{"formula": "Y3TeS2", "sg": "P-3m1", "xc": "DFT (PBEsol)", "cell volume per atom [Å^3/atom]": 22.8}
{"formula": "RbClF", "sg": "I4/mmm", "xc": "DFT (PBEsol)", "cell volume per atom [Å^3/atom]": 24.3}
{"formula": "monoclinic Ga2S2Se", "sg": "Cc", "case": "under biaxial strain of -1% in the (001) plane", "xc": "DFT (PBEsol)", "calculated lowest direct bandgap [eV]": 1.631}
{"formula": "tetragonal CsNaSe", "sg": "P4_2/mmc", "xc": "PET-OMat-S (machine-learned potential)", "lowest optical phonon frequency at Γ (imaginary shown as negative) [1/cm]": -67.74}
{"formula": "L12 ZrPt3", "case": "under biaxial strain of -0.75% in the (001) plane", "xc": "r2SCAN meta-GGA", "cell volume per atom [Å^3/atom]": 16.1, "measured": "unstrained ZrPt3 (Pm-3m): volume 15.88 Å³/atom (diffraction)"}
{"formula": "SrLa2ZrO6", "sg": "R3", "xc": "optB86b-vdW", "E_form [eV per atom]": -3.55}
{"formula": "trigonal Ta2Ru", "sg": "P-3m1", "xc": "DFT (PBEsol)", "resistivity ρ at 300 K [μΩ cm]": 12.9}
{"formula": "Fe6ZnSi", "sg": "P4/mmm", "xc": "PET-OMat-S (machine-learned potential)", "remark": "doubtful: it relaxed to a cell whose proportions differ from the given one's by over 8%", "lowest optical phonon frequency at Γ (imaginary shown as negative) [1/cm]": 76.98}
{"formula": "trigonal CoIr2Si6", "sg": "P-3m1", "xc": "HSE06 hybrid DFT", "remark": "doubtful: it includes the strain energy of another functional's geometry", "E_form [eV per atom]": -0.49}
{"formula": "CuAu-ordered GaAlN2", "sg": "P-4m2", "case": "at 6 GPa", "xc": "r2SCAN meta-GGA", "calculated lowest direct bandgap [eV]": 3.576}
{"formula": "2-MnP4", "case": "under biaxial strain of -2% in the (010) plane", "xc": "r2SCAN meta-GGA", "remark": "without LO-TO splitting", "highest-frequency Γ mode without LO–TO splitting [1/cm]": 573}
{"formula": "monoclinic Hf3Zr3As3P2N", "sg": "Cm", "xc": "HSE06 hybrid DFT", "E_form [eV per atom]": -1.39}